r2SCAN predicts that MnFe2Ir4 in I4/mmm, no. 139 has a crystallographic density D_x of 16.41 g/cm^3, a formation energy with respect to competing phases of 68 meV/atom, a cohesive energy E_c of 6.05 eV per atom and a D(E_F) of 0.71 per eV per atom.
r2SCAN predicts that TiNb3Re4C2 in P4mm, no. 99 has a net magnetic moment μ of 0.00 μ_B/atom.
r2SCAN gives RbTiCuAs2 in I-4m2, no. 119 a volume per atom of 24.1 Å³ per atom.
PBE gives TiCoGa in P-62m, no. 189 a net magnetic moment μ of 0.03 μ_B/atom.
r2SCAN+rVV10 gives HgWSe2 in P-6m2, no. 187 a ΔH_f of -0.43 eV per atom.
r2SCAN+U predicts that CaY2V2O8 in P-421m, no. 113 has a net magnetic moment μ of 0.00 μ_B/atom.
r2SCAN+D4 gives NO3Br in P212121 a ΔH_f of -0.10 eV per atom.
r2SCAN predicts that La4Mn2P2O5 in P-4m2, no. 115 has a maximum local magnetic moment of 3.71 μ_B and a saturation magnetization of 0.00 T.
HSEsol predicts that MgCd2TeO6 in R3, no. 146 has a calculated lowest direct bandgap of 3.40 eV, a crystallographic density D_x of 6.91 g/cm^3 and a formation energy with respect to competing phases of 15 meV/atom.
r2SCAN+rVV10 predicts that RbTeBr5 in C2, no. 5 has a ΔH_f of -0.84 eV per atom.
r2SCAN+rVV10 predicts that EuBeSi in P63/mmc has a net magnetic moment μ of 2.34 μ_B/atom.
PBE predicts that MoCoB in Pnma, no. 62 has a volume per atom of 10.2 Å³ per atom. When it is measured, the volume is 10.26 Å³/atom (diffraction).
r2SCAN+rVV10 predicts that LuWO4Cl in P-1, no. 2 has a crystallographic density D_x of 6.58 g/cm^3, a formation energy with respect to competing phases of -7 meV/atom and a cohesive energy E_c of 6.50 eV per atom.
r2SCAN predicts that SrLa4Ge3 in P-6c2, no. 188 has a crystallographic density D_x of 5.72 g/cm^3, a formation energy with respect to competing phases of 65 meV/atom, a cohesive energy E_c of 4.43 eV per atom and a D(E_F) of 0.41 per eV per atom.
r2SCANh predicts that cesium tellurite in P-3, no. 147 has a volume per atom of 26.5 Å³ per atom.
r2SCAN gives zinc telluride in F-43m, no. 216 a ΔH_f of -0.57 eV per atom. In the lab, it shows a formation enthalpy of -117.57 kJ/mol, or -0.60927 eV/atom.